Computed values

Formula, Space group, System, measured, Functional, Remark, Result
monoclinic Ag2Ga2GeO6, C2/m, external pressure of 9 GPa, -, PET-OMAD-S (machine-learned potential), -, volume 11 Å³ per atom
rhombohedral Ga3BP4, R3m, external pressure of 10 GPa, -, GFN1-xTB (tight binding), -, volume 18 Å³ per atom
rhombohedral ScInSSe, R3m, -, -, SevenNet-0 (machine-learned potential), -, bulk modulus 31 GPa
C, Fd-3m, -, "longitudinal speed of sound 17.5 km/s (diamond), transverse speed of sound 12.3 km/s (diamond), Debye temperature 2230 K (compiled low-temperature limit)", DFT (r2SCAN), -, longitudinal speed of sound in a polycrystal 18.30 km/s; transverse speed of sound in a polycrystal 12.46 km/s; elastic Debye temperature 2270 K
hexagonal ZrMo2N3, P-6m2, -, -, DFT-PBEsol, -, lowest optical phonon at the zone centre (negative if imaginary) 70.06 cm⁻¹
cubic PtSi2, Fm-3m, -, -, DFT (r2SCAN), -, "density of states within about 0.2 eV of the Fermi level 0.256 states/eV per atom; mean Fermi velocity 7.129 10⁵ m/s; Drude plasma energy (mean over directions) 5.057 eV; resistivity times mean free path, ρλ (mean over directions) 17.05 10⁻¹⁶ Ω m²"
rhombohedral Ru2N, R-3m, external pressure of 8 GPa, -, r2SCAN+SOC, -, volume 11 Å³ per atom
MoAg3, Pmmm, -, -, DFT (r2SCAN), -, "density of states within about 0.2 eV of the Fermi level 0.638 states/eV per atom; Drude plasma energy (mean over directions) 4.634 eV; resistivity times mean free path, ρλ (mean over directions) 14.30 10⁻¹⁶ Ω m²"
tetragonal CsAgCdTe2, I-4m2, -, -, PET-OMat-S+D3(BJ) (machine-learned potential), -, lowest optical phonon at the zone centre (negative if imaginary) 27.76 cm⁻¹
Ba2Au4AlGaGe2, C222, -, -, PET-OMat-S (machine-learned potential), -, shear modulus (Hill average) 17.96 GPa; Young's modulus (Hill average) 48.66 GPa; highest zone-centre vibration of the computed cell 231.4 cm⁻¹; energy of mixing from BaAu2GaGe and BaAu2AlGe in the I-4m2 structure -2.621 meV/atom; Poisson's ratio (Hill average) 0.355; longitudinal speed of sound in a polycrystal 2.970 km/s
trigonal Y3Te2Se, P-3m1, -, -, PET-OMat-S (machine-learned potential), -, lowest optical phonon at the zone centre (negative if imaginary) 83.16 cm⁻¹
monoclinic Si3C2, Cm, -, -, hybrid DFT (HSE06), -, volume 12 Å³ per atom
hexagonal LaC8, P6/mmm, -, -, optB86b-vdW, -, volume 11 Å³ per atom
orthorhombic La2Br4ICl, Amm2, shear strain of +2.4% between the [010] and [100] directions, -, DFT (r2SCAN), -, mean distance to the nearest neighbour 3.021 Å; shortest distance from Cl to its first shell of neighbours 2.822 Å; longest distance from Cl to its first shell of neighbours 2.822 Å
orthorhombic BaCu4As2, Cmmm, -, -, MACE-MPA-0 (machine-learned potential), -, bulk modulus 51 GPa
WMo, Cmme, -, -, rSCAN, -, density of states within about 0.2 eV of the Fermi level 0.502 states/eV per atom; mean Fermi velocity 7.632 10⁵ m/s
CaLaAuNi, Amm2, on the lattice of CaLaIrNi, -, DFT (r2SCAN), -, mean distance to the nearest neighbour 2.750 Å; mean distance from the Au site to its 2 nearest neighbours 2.610 Å
As2O3, P31c, at 7.5 GPa, "As2O3 (monoclinic, P21/c) at ambient pressure: band gap 4.0 eV", HISS, -, calculated smallest direct gap 4.153 eV
Ca3Hg2Ga, P4/mmm, -, -, MACE-MPA-0 (machine-learned potential), -, shear modulus (Hill average) 21.09 GPa; Young's modulus (Hill average) 51.81 GPa; elastic constant C11 54.67 GPa; elastic constant C12 20.30 GPa; elastic constant C13 21.28 GPa; elastic constant C33 50.89 GPa
BaSr3S4, P4/mmm, -, -, DFT-PBEsol, -, static dielectric constant 13
tetragonal ScGaAlN3, I4mm, -, -, PET-OMAD-S (machine-learned potential), without LO-TO splitting, highest zone-center phonon frequency 702 cm⁻¹
tetragonal RhPd5, P4/mmm, "biaxially strained by -3% in the (100) plane, cell otherwise fixed", -, PET-OMat-S (machine-learned potential), -, "energy relative to the unstrained cell 35.05 meV/atom; mean in-plane stress, positive in tension -13.73 GPa"
tetragonal InPO4, I-4, lattice fixed to that of GaPO4, -, DFT-PBEsol, -, mean distance to the nearest neighbour 1.626 Å; mean distance from the In site to its 4 nearest neighbours 2.026 Å
BaAgGe3, I4mm, -, -, DFT-PBEsol, -, "density of states within about 0.2 eV of the Fermi level 0.226 states/eV per atom; Drude plasma energy (mean over directions) 4.878 eV; Drude plasma energy (in the basal plane) 5.776 eV; Drude plasma energy (along c) 2.162 eV; resistivity times mean free path, ρλ (mean over directions) 20.90 10⁻¹⁶ Ω m²; resistivity times mean free path, ρλ (in the basal plane) 15.21 10⁻¹⁶ Ω m²"
hexagonal V4InGeN2, P-6m2, -, -, DFT (r2SCAN), -, formation energy -0.7 eV per atom
TiRh5, Cmmm, -2% uniaxial strain along [001], -, DFT (r2SCAN), without LO-TO splitting, highest zone-center phonon frequency 258 cm⁻¹
hexagonal LiAgF2, P63/mmc, -, -, PBEsol+D3(BJ), -, mean electronic relative permittivity 3.534; long-wavelength refractive index (mean over directions) 1.880; birefringence (extraordinary less ordinary index) -0.106
tetragonal In5NSb4, I-4, -, -, DFT-PBEsol, -, lowest optical phonon at the zone centre (negative if imaginary) 43.56 cm⁻¹
rhombohedral CdAl4P4Te, R3m, -, -, DFT (r2SCAN), -, formation energy -0.6 eV per atom
tetragonal Cs2RhClBr5, I4mm, -, -, OFR2, -, net magnetic moment 0.1 μB per atom
tetragonal InAl3P4, P-4m2, external pressure of 0.5 GPa, -, GFN1-xTB (tight binding), -, volume 23 Å³ per atom
monoclinic RbLiCd3O4, Cm, +1% uniaxial deformation along [010], -, DD-r2SCANH, -, calculated smallest direct gap 2.868 eV